Computed values

We ran HSE06@PBE on Li2TaNbO6 (space group R3) and found that its theoretical band gap is 5.46 eV.

We ran r2SCAN on Re2AgGa (space group P4/mmm) and found that its theoretical band gap is 0.00 eV.

When rhombohedral YRbS2 (space group R-3m, no. 166) (-1% biaxial strain in the (11-20) plane) is calculated with HSE06@PBE, the theoretical band gap is 3.35 eV. Measurements on YRbS2 (R-3m) find a band gap of 4.04 eV (doped, band edge in photoluminescence excitation).

We ran HSE06 on In2Ga2As3P (space group P3m1) (+2% biaxial strain in the (10-10) plane) (remark: doubtful: the step to a band edge, which was taken from another method's bands, may not hold here) and found that its theoretical band gap is 0.39 eV.

We ran PBEsol on a sheet of Pt2SnSe6 (on the lattice of SnPt2S6) and found that its theoretical band gap is 0.64 eV.

When hexagonal Ga2CaP2 (space group P63/mmc, no. 194) (+2.4% biaxial strain in the (0001) plane, other dimensions held) is calculated with HSE06@PBE (remark: doubtful: the step to a band edge, which was taken from another method's bands, may not hold here), the theoretical band gap is 0.62 eV.

We ran PBE on tetragonal BaO2 and found that its theoretical band gap is 2.25 eV.

We ran HSE06 on orthorhombic TiPbCl6 (space group Pmma, no. 51) and found that its theoretical band gap is 0.00 eV.

We ran LDA on trigonal MoW2NbS8 (space group P3m1, no. 156) (-3% biaxial strain in the (0001) plane, other dimensions held) and found that its theoretical band gap is 0.00 eV.

When trigonal ZnCdSSe (space group P3m1, no. 156) (-1.5% biaxial strain in the (11-20) plane) is calculated with PBE, the theoretical band gap is 0.74 eV. Measurements on Cd0.5Zn0.5S0.5Se0.5 (wurtzite, P63mc) find a band gap of 2.45 eV (film, 300 K, optical transmission).

When AlNbAs2Cl2 (space group P2/m) (at 8 GPa) is calculated with LDA, the theoretical band gap is 0.00 eV.

We ran rSCAN on InGaN2 (space group P3m1) and found that its theoretical band gap is 0.55 eV. Measurements on In0.5Ga0.5N (alloy, wurtzite, P63mc) find a band gap of 1.75 eV (film, 295 K, optical absorption).